GGA-PBE run on body-centered cubic silver finished: volume = 18.0 A^3/atom [observed: Ag (Fm-3m): volume 17.05 Å³/atom (293 K, diffraction)]
GGA-PBE run on Mn₂FeCo (space group #25) (remark: doubtful) finished: volume = 10.4 A^3/atom
MACE-MPA-0 (machine-learned potential) run on ordered Mg₀.₆Cd₀.₂Hg₀.₂S₀.₂Se₀.₈ (space group #6) finished: volume = 27.7 A^3/atom
MACE-MPA-0 (machine-learned potential) run on CoNi4Si10 (space group Immm), +3% uniaxial strain along [001] finished: volume = 13.5 A^3/atom
GGA-PBE run on W₃Pd₈Ni₁₂Si₆ (space group #225) finished: volume = 13.2 A^3/atom
PW91 run on TaGe (space group #216) finished: volume = 25.1 A^3/atom
GGA-PBEsol run on ScAg₂ (space group #139) finished: volume = 18.0 A^3/atom
r2SCAN meta-GGA run on TiTaRu₂ (space group #225) finished: volume = 15.1 A^3/atom